Simulation summary

We ran r²SCAN on As₆Ge₄HgIn₄Si₅ in Cc and found that its mean atomic volume is 24.5 Å^3/atom.

We ran HSE06 on thulium digermanate in P4₁2₁2 and found that its mean atomic volume is 12.6 Å^3/atom. Measurements on Tm2Ge2O7 (P41212) find a volume of 12.78 Å³/atom (diffraction).

We ran r²SCAN on B₄C₇Re₂W₇ in P3m1 and found that its mean atomic volume is 10.0 Å^3/atom.

When Mg₃Mo₂O₉ in Pnma is calculated with HSEsol, the mean atomic volume is 13.9 Å^3/atom.

When Ag2MoO4 in Fd-3m is calculated with r2SCAN+U+rVV10, the mean atomic volume is 14.1 Å^3/atom. In the lab, it shows a volume of 14.45 Å³/atom (298 K, diffraction).

When LaGeSe3 in P21/c is calculated with r2SCAN+rVV10, the mean atomic volume is 25.0 Å^3/atom.

When Ca₂LiMn₂NaO₂₄P₆V₄ in P1 is calculated with r2SCAN+U, the mean atomic volume is 11.3 Å^3/atom.

When Mo₃RuTaTi₂ in Pnma is calculated with r²SCAN, the mean atomic volume is 15.6 Å^3/atom.

We ran r²SCAN on HfTi4N5 in P63/mmc and found that its mean atomic volume is 9.9 Å^3/atom.

We ran r2SCAN+rVV10 on RhSiSe3 in R-3 and found that its mean atomic volume is 21.2 Å^3/atom.

When Co₂FeNi₂ in I4/mmm is calculated with r²SCAN, the mean atomic volume is 10.9 Å^3/atom.

We ran r²SCAN on O₆PbTeTi in P312 and found that its mean atomic volume is 14.1 Å^3/atom.

When Al₂BaSe₄ in Cccm is calculated with r2SCAN+rVV10, the mean atomic volume is 28.6 Å^3/atom.

When Al₈As₅Ga₂P₅ in C2 is calculated with HSE06, the mean atomic volume is 21.7 Å^3/atom.

When double perovskite barium magnesium tungstate is calculated with HSE06, the mean atomic volume is 13.3 Å^3/atom. Experimentally, Ba2MgWO6 (Fm-3m) has a volume of 13.35 Å³/atom (diffraction).

When HfTaO3N in P21/c is calculated with HSE06, the mean atomic volume is 11.1 Å^3/atom.

We ran r²SCAN on Al₂InSb₃ in Cmc2₁ and found that its mean atomic volume is 31.2 Å^3/atom.

We ran HSE06 on O₃₂S₂Sn₁₃ in Cmmm and found that its mean atomic volume is 12.3 Å^3/atom.

We ran r²SCAN on Bi₆O₄Sr₁₃ in Cm and found that its mean atomic volume is 30.9 Å^3/atom.

We ran r²SCAN on RhPtSiAs in Pmn21 and found that its mean atomic volume is 15.4 Å^3/atom.

When TaMo3Si8 in P4/mmm is calculated with r²SCAN, the mean atomic volume is 13.6 Å^3/atom.

When lithium metaantimonate in C2/m is calculated with r²SCAN, the mean atomic volume is 11.6 Å^3/atom. Experiment gives LiSbO3 (Pnna) a volume of 10.78 Å³/atom (diffraction).

We ran r²SCAN on CoSi₂TcTh in I4̄m2 and found that its mean atomic volume is 16.7 Å^3/atom.

We ran r2SCAN+U on Ba₄CrNi₃O₂₈P₈ in P1 and found that its mean atomic volume is 13.1 Å^3/atom.